{"compound": "2H-GaAs", "method": "GW (G0W0 from LDA)", "computed smallest direct gap [eV]": 0.926, "measured": "GaAs (zincblende, F-43m): band gap = 1.43 eV"}
{"compound": "La3ReO8", "space_group": "Cmcm, #63", "system": "[010]–[100] shear strain: +2.25%", "method": "HSE06@PBE", "computed smallest direct gap [eV]": 3.439}
{"compound": "ordered In0.75Al0.25As", "space_group": "Cm, #8", "method": "DFT-HSE06", "computed smallest direct gap [eV]": 0.981}
{"compound": "ordered W0.25Mo0.75S2", "space_group": "Pmm2, #25", "system": "(010) in-plane biaxial strain of -1%", "method": "HSE06@PBE", "computed smallest direct gap [eV]": 1.842}
{"compound": "YLuO3", "space_group": "R-3c, #167", "method": "HSE06@PBE", "computed smallest direct gap [eV]": 5.377}
{"compound": "3C-AlN", "method": "GW (G0W0 from PBE)", "computed smallest direct gap [eV]": 5.567, "measured": "AlN (F-43m): smallest direct gap = 5.93 eV (film, spectroscopic ellipsometry)"}
{"compound": "HfZr3Se8", "space_group": "P1", "method": "HSE06@PBE", "computed smallest direct gap [eV]": 1.650}
{"compound": "Ba2TiPbO6", "space_group": "Amm2, #38", "system": "(001) in-plane biaxial strain of +3%", "method": "HSEsol", "computed smallest direct gap [eV]": 1.753}
{"compound": "rhombohedral BiAlO3", "method": "AM05", "computed smallest direct gap [eV]": 2.997}
{"compound": "rhombohedral BaTiO3", "method": "DFT-PBE", "computed smallest direct gap [eV]": 3.043, "measured": "BaTiO3 (tetragonal, P4mm): smallest direct gap = 3.05 eV (single crystal, 298 K, from k^2 extrapolation, optical absorption edge)"}
{"compound": "SrPbTi2O6", "space_group": "P4/mmm", "system": "-1% biaxial strain in the (001) plane", "method": "HSE03", "computed smallest direct gap [eV]": 3.087}
{"compound": "ordered WS0.5Se1.5", "space_group": "P3m1, #156", "system": "under uniaxial strain of +0.5% in the [1-100] direction", "method": "GFN1-xTB (tight binding)", "computed smallest direct gap [eV]": 1.632}
{"compound": "SrMg2P2", "space_group": "P-3m1, #164", "method": "HSE06@PBE", "computed smallest direct gap [eV]": 2.970}
{"compound": "Rb2PdCl4", "space_group": "P4/mmm, #123", "method": "HSE06@PBE", "computed smallest direct gap [eV]": 3.226}
{"compound": "ordered Al0.5In0.5Sb", "space_group": "P-4m2, #115", "system": "under uniaxial strain of +0.75% in the [001] direction", "method": "HSE06@PBE", "computed smallest direct gap [eV]": 1.307}
{"compound": "WMoTe4", "system": "sheet", "method": "HSEsol", "computed smallest direct gap [eV]": 1.526}
{"compound": "HfSn3O8", "space_group": "P-4m2, #115", "method": "DFT-PBE", "computed smallest direct gap [eV]": 1.406}
{"compound": "ordered Ge0.9Si0.1", "space_group": "R3m, #160", "method": "PBE+D3(BJ)", "computed smallest direct gap [eV]": 0.325}
{"compound": "HfWO5", "space_group": "C2, #5", "method": "DFT-HSE06", "computed smallest direct gap [eV]": 3.770}
{"compound": "Sc2O2Te", "space_group": "I4/mmm", "method": "DFT-HSE06", "computed smallest direct gap [eV]": 2.494}
{"compound": "CaZrO3", "space_group": "Cm, #8", "method": "HSE06@PBE", "computed smallest direct gap [eV]": 5.004}
{"compound": "InGa2AlO6", "space_group": "R3", "system": "+2% uniaxial strain along [0001], other dimensions held", "method": "DFT-PBEsol", "computed smallest direct gap [eV]": 2.278}
{"compound": "AgCo4InS8", "space_group": "F-43m, #216", "system": "pressurized to 4 GPa", "method": "DFT-PBE", "computed smallest direct gap [eV]": 0.684}
{"compound": "Lu4C2TeSe", "space_group": "R3m, #160", "system": "with the lattice vectors of In4C2TeSe", "method": "DFT-PBEsol", "remark": "doubtful: the gap is so narrow that the bands may be crossed or inverted", "computed smallest direct gap [eV]": 0.195}